Calculated properties

As measured, unstrained Ni2Si (orthorhombic, Pnma) has a resistivity of 25 μΩ cm (approximate). With GGA-PBEsol, we obtain for Ni₂Si [No. 59] (lattice fixed to that of Ni₂Ge) an electrical resistivity at 300 K of 15.8 micro-ohm cm.
Calculations on TaRh2Al3 [P4mm] with GGA-PBEsol yield a formation enthalpy of -0.67 eV atom⁻¹.
With LDA, we obtain for ordered PbSe₀.₅Te₀.₅ [No. 187] a V/N of 37.2 Å3/atom.
Experiment gives ZnSe (F-43m) an electronic permittivity of 5.9 and a refractive index of 2.4033 (polycrystal, at 10500 nm, 293 K). Calculations on ZnSe [No. 87] with GGA-PBEsol (remark: doubtful) yield an average high-frequency dielectric constant of 6.169 and a zero-frequency electronic refractive index (directional average) of 2.484.
Calculations on AlGa₂PSb₂ [No. 156] with PET-OMat-S (machine-learned potential) yield a formation enthalpy of -0.22 eV atom⁻¹.
Calculations on Al₄Ga₃Ca [No. 123] with GGA-PBEsol yield a second-order elastic constant C33 of 103.1 GPa, a second-order elastic constant C44 of 33.22 GPa, a Poisson's ratio νH in the Hill approximation of 0.323, a polycrystalline longitudinal sound velocity of 5.047 km/s, a vt (polycrystal) of 2.579 km/s and a θD from elastic constants of 320.6 K.
Calculations on Na2LaBiTeS3 [Pm] with PET-OMat-S (machine-learned potential) yield a formation enthalpy of -1.22 eV atom⁻¹.
Calculations on BaCa2Al [P4/mmm] (on the lattice of BaCa2Mg) with GGA-PBEsol yield a basal-plane ρe-ph at 300 K of 61.41 micro-ohm cm, a phonon-limited resistivity along the c axis at 300 K of 72.37 micro-ohm cm, an e-ph coupling constant of 0.613 and a 300 K electron mean free path of 3.113 nm.
With PET-OMAD-S (machine-learned potential), we obtain for YCuS2 [P-421m] a G_VRH of 30.50 GPa, a Hill Young's modulus EH of 81.38 GPa, a second-order elastic constant C11 of 119.1 GPa, a second-order elastic constant C12 of 72.11 GPa, a second-order elastic constant C13 of 62.13 GPa and a second-order elastic constant C33 of 108.6 GPa.
Calculations on InZn₄La [No. 65] with PET-OMAD-S (machine-learned potential) yield a bulk modulus B0 of 72 GPa.
With r²SCAN, we obtain for VNbN₂ [No. 156] a basal-plane ρe-ph at 300 K of 90.40 micro-ohm cm, a phonon-limited resistivity along the c axis at 300 K of 80.35 micro-ohm cm, an e-ph coupling constant of 0.879 and a 300 K electron mean free path of 2.273 nm.
Calculations on AgPSe [Pnma] with GGA-PBEsol yield a formation enthalpy of -0.03 eV atom⁻¹.